formula  space group  case  functional  remark  result  observed
Ni3Ta  Fmmm  -  GGA-PBEsol  -  mean density of states in a window of roughly ±0.4 eV centred on EF 0.440 states/eV per atom; shear modulus (VRH average) 105.8 GPa; Young's modulus (Voigt–Reuss–Hill average) 277.6 GPa; ν (Hill average) 0.311; aggregate compressional wave velocity VP 5.569 km/s; isotropic aggregate VS 2.915 km/s  -
BiInF4  C2/c  -  r2SCAN+SOC  -  ΔHf -2.18 eV atom⁻¹  -
TiOs2Sn  Fm-3m  -  HSE  -  atomic volume 15.4 A^3/atom  -
Ag2InO4Ti  C2/m  -  GGA-PBEsol  not the ground state  mass density 6.819 g/cm³; mean nearest-neighbour distance 2.076 Å; cell parameter a 5.438 Å; b lattice parameter 3.131 Å; cell parameter along the c axis 12.65 Å; conventional-cell β 90.06 °  -
HfVBr6  P-31m  -  r2SCAN+D3(BJ)  -  cell parameter a 6.628 Å; cell parameter along the c axis 6.339 Å; mass density 4.881 g/cm³; mean nearest-neighbour distance 2.615 Å  -
AgInMnTe3  P1  (100) plane strained biaxially by +1.5%  PBEsol+DMFT  -  largest screened d-shell local moment in the paramagnetic phase 4.805 μB; maximum equal-time d-shell moment 4.826 μB  -
CoMn4Mo6Pd  I4/mmm  -  r²SCAN  doubtful: a missing or small moment may come from starting with too little spin, or none  minimum optical phonon frequency ω_min at the Γ point (imaginary modes negative) 91.84 1/cm  -
ordered PtSe1.2Te0.8  P3m1  pressure: 2 GPa  r2SCAN+D3(BJ)  -  mean density of states in a window of roughly ±0.4 eV centred on EF 0.298 states/eV per atom  -
magnesium silicon nitride  R-3m  -  HSE  -  calculated minimum direct energy gap 1.257 eV  MgSiN2 (Pna21): smallest direct gap 6.35 eV (film, optical transmittance)
platinum(II) sulfate  I-4  -  GGA-PBEsol  -  ε(0) 6.5  -
CuInO6Sn2  R3  -  MACE-MPA-0 (machine-learned potential)  -  ΔHf -1.50 eV atom⁻¹  -
AgLaMgNa  F-43m  lattice parameters set to CaMgLaAg values  OFR2  -  calculated band gap 0.00 eV  -
Ag2HgS3SeSi  Cm  -  HSE  -  calculated band gap 1.35 eV  -
F6SrV  R-3m  -  GGA-PBEsol  without LO-TO splitting  maximum zone-center phonon frequency (no LO-TO splitting) 621 1/cm  -
PbSb2O6  C2/m  -  HSEsol  -  electron effective mass m* 0.47 m₀  -
V3Mo5  P4/mmm  -1% biaxial strain in the (001) plane  HSE  -  calculated band gap 0.00 eV  -
In2NP  R3m  -  r²SCAN  -  mass density 5.607 g/cm³; mean nearest-neighbour distance 2.293 Å; cell parameter a 3.840 Å; cell parameter along the c axis 38.20 Å; mean first-shell distance ⟨R⟩ for the In site 2.350 Å  -
Ge6SiO8  F-43m  -  GGA-PBEsol  -  electron effective mass m* 0.55 m₀  -
Cd3Zn4Se7  R3m  -  r²SCAN  without LO-TO splitting  maximum zone-center phonon frequency (no LO-TO splitting) 239 1/cm  -
gallium monosulfide  R3m  -  rev-vdW-DF2  -  atomic volume 21.8 A^3/atom  GaS (P63/mmc): volume 21.57 Å³/atom (diffraction)
CuNi2Zr  I-4m2  -  SevenNet-l3i5 (machine-learned potential)  without LO-TO splitting  maximum zone-center phonon frequency (no LO-TO splitting) 248 1/cm  -
C4Hf2NbV  Pmmm  -  r²SCAN  -  ΔHf -0.79 eV atom⁻¹  -
Cl4CsGeRb  I4mm  +2% axial strain in the [110] direction  LDA  -  energy difference ΔE with respect to the unstrained lattice 0.823 meV per atom; uniaxial stress σ (positive in tension) 0.471 GPa  -
Ba2O6PtTi  Fm-3m  -  LDA  -  calculated minimum direct energy gap 0.885 eV  -